Simulation summary

Task: estimate the PBEsol+DMFT at 600 K, paramagnetic result for Mg2MnO3 (No. 164) (double counting: following, kelvin: 600).
Answer: E_g (DMFT, paramagnetic) 4.1 eV, largest persistent on-site moment along one axis in the paramagnetic DMFT solution 4.8 Bohr magnetons and highest DMFT-calculated instantaneous local moment along the quantization axis 4.85 Bohr magnetons

Q: What does r²SCAN+rVV10 give for KPd3Br7 (R3)?
A: The heat of formation is -0.64 eV per atom.

Task: estimate the r²SCAN+rVV10 result for FrIF (No. 139).
Answer: ρ_calc 5.86 g cm⁻³ and formation energy ΔE_cp relative to the most competing phases 4 meV atom⁻¹

Task: estimate the r²SCAN result for Ti2Fe3Al (No. 194).
Answer: ρ_calc 5.94 g cm⁻³, formation energy ΔE_cp relative to the most competing phases -29 meV atom⁻¹, cohesive energy E_c 4.80 eV per atom and N(E_F) 0.44 per eV per atom

Task: estimate the r²SCAN result for LuMg2TaN4 (No. 15).
Answer: atomic volume 11.3 Å^3/atom

Q: What does r²SCAN+rVV10 give for CaAs (No. 189)?
A: The shear modulus of elasticity is 33 GPa and the elastic modulus is 82 GPa.

Task: estimate the r²SCAN result for Rb2MnCoH6 (I4/mmm).
Answer: largest atomic magnetic moment 3.64 Bohr magnetons, volume magnetization μ_0M 0.00 T, absolute value of the spin polarization at E_F 0.0 % and energy gain of the FM state over the most stable alternative spin configuration -9 meV per magnetic atom

Task: estimate the r²SCAN result for Fe5PdN4 (No. 115).
Answer: ρ_calc 6.39 g cm⁻³, cohesive energy E_c 4.72 eV per atom and N(E_F) 0.434 per eV per atom

Task: estimate the PBE result for ZrCoGa (No. 189).
Answer: compression modulus 147 GPa

Q: What does r²SCAN give for Ni11Zn (C2/m)?
A: The atomic volume is 10.7 Å^3/atom.

Q: What does HSEsol give for Li2BaTe2 (No. 164)?
A: The heat of formation is -1.50 eV per atom.

Q: What does r²SCAN give for Ca3YGeSi5 (No. 38)?
A: The atomic volume is 21.3 Å^3/atom.

Task: estimate the HSE06 result for Sr2InTaO6 (No. 148).
Answer: calculated energy band gap 6.00 eV
As measured, Sr2InTaO6 (P21/c) has a band gap of 3.84 eV (powder, diffuse reflectance).

Task: estimate the DD-RSH-CAM result for Li4Al3H12(BH4) (No. 82).
Answer: calculated excess of the smallest direct bandgap over the fundamental bandgap at the DD-RSH-CAM level 0.46 eV

Task: estimate the HSE06 result for Cs2VO3 (Cmcm).
Answer: E_g^HSE06 3.35 eV

Q: What does PBE give for Rh3Zn (No. 221)?
A: The atomic volume is 14.0 Å^3/atom.

Task: estimate the r²SCAN result for paraelectric barium aluminate.
Answer: atomic volume 14.9 Å^3/atom
In the lab, it shows a volume of 14.82 Å³/atom (diffraction).

Q: What does r²SCAN+rVV10 give for KVCl3 (No. 194)?
A: The largest atomic magnetic moment is 2.35 Bohr magnetons, the volume magnetization μ_0M is 0.00 T and the energy gain of the FM state over the most stable alternative spin configuration is -178 meV per magnetic atom.

Q: What does r²SCAN+rVV10 give for CsK4Cl5 (I4/mmm)?
A: The heat of formation is -2.26 eV per atom.

Task: estimate the r²SCAN result for LaOsAs2 (No. 51).
Answer: magnetization M 0.00 μ_B/atom

Task: estimate the r²SCAN result for Na2CdSe2 (P2/m).
Answer: ε_∞ (r2SCAN) 4.93

Task: estimate the r²SCAN result for BaLu3ZrN5 (No. 11).
Answer: atomic volume 14.3 Å^3/atom

Task: estimate the r²SCAN+rVV10 result for CoIrS3 (Pna21).
Answer: atomic volume 14.6 Å^3/atom

Task: estimate the HSE06 result for Al3AsO6 (P-3).
Answer: calculated energy band gap 5.43 eV

Task: estimate the r²SCAN+rVV10 result for Gd2CF2 (P-3m1).
Answer: ρ_calc 7.93 g cm⁻³, formation energy ΔE_cp relative to the most competing phases -74 meV atom⁻¹ and cohesive energy E_c 6.24 eV per atom

Q: What does r²SCAN give for CsIn3O5 (No. 62)?
A: The ρ_calc is 6.55 g cm⁻³ and the formation energy ΔE_cp relative to the most competing phases is -23 meV atom⁻¹.

Q: What does PBE give for Ba2Al5 (Cmcm)?
A: The heat of formation is -0.20 eV per atom.

Task: estimate the r²SCAN result for RbTaB2O6 (No. 31).
Answer: calculated direct gap E_g^dir 4.37 eV

Q: What does r²SCAN give for CaZnSn (P-6m2)?
A: The calculated energy band gap is 0.00 eV.

Q: What does r²SCAN+U give for HoCrWO6 (Pna21)?
A: The atomic volume is 11.3 Å^3/atom.

Task: estimate the r²SCAN+rVV10 result for Tl2ZnF8 (No. 12).
Answer: calculated energy band gap 1.59 eV

Q: What does HSE06 give for Rb2SrPtO4 (No. 13)?
A: The calculated direct gap E_g^dir is 2.87 eV.